At the PW91 level, monoclinic gallium sesquioxide(100) surface (6.0-Å-thick slab) shows a CBM depth below vacuum of 4.86 eV. In experiments on it, the electron affinity is 4 eV (single crystal, (100) face, photoemission spectroscopy).
At the r²SCAN level, a neutral B interstitial in Be2YNbSi2 (P-3m1) (under +2% of biaxial strain in the (0001) plane (on the ordered crystal's own axes), 24-atom cell, from the pure elements) (remark: doubtful: it includes the strain energy of another functional's geometry) shows a defect formation enthalpy ΔH_f of 1.60 eV.
According to rev-vdW-DF2, ordered W0.25Mo0.75SeTe (Pm, no. 6) has a lattice parameter along the a axis of 5.916 Å, a lattice parameter b of 3.420 Å, a lattice parameter c of 13.63 Å and a conventional unit-cell parameter β of 90.02 deg.
According to PBE, the (001) surface of MnAu2 (I4/mmm) (4.3 Å film) has an electronic density of states near the Fermi level (within about 0.2 eV) of 0.431 states/eV per atom, an electron spin polarization in an energy window around E_F of -27.31 % and a maximum atom-resolved spin moment of 4.042 Bohr magnetons.
At the PBE level, α-dilithium oxide(111) surface (7.9-Å-thick slab) (remark: doubtful: it includes the strain energy of another functional's geometry) shows a specific surface energy of 0.51 J/m².
According to HSE06@PBE, tetragonal zirconium(IV) oxide(100) surface (9.0-Å-thick slab) has a CBM depth below vacuum of 1.38 eV. Measurements on ZrO2 (phase not stated) find an electron affinity of 2.4 eV.
At the PBE level, the Zn(Co) defect in AlCo4SiO8 (I-4m2, no. 119) (1 in every 8 substituted) shows an electronic density of states near the Fermi level (within about 0.4 eV) of 0.508 states/eV per atom, an electron spin polarization in an energy window around E_F of -83.37 %, a total spin moment per cell of 23 Bohr magnetons and a maximum atom-resolved spin moment of 2.631 Bohr magnetons.
According to r²SCAN, the Cr(Mn) defect in MnMgO2 (C2/m, no. 12) (1 in every 8 substituted) (remark: doubtful: the run may have ended in a false, metastable or unconverged electronic or spin state) has a lattice parameter along the a axis of 5.212 Å, a lattice parameter b of 3.027 Å, a lattice parameter c of 5.304 Å, an average distance from the dopant site to its 6 nearest neighbors of 2.138 Å and a volumetric strain based on volume per atom of -1.195 %.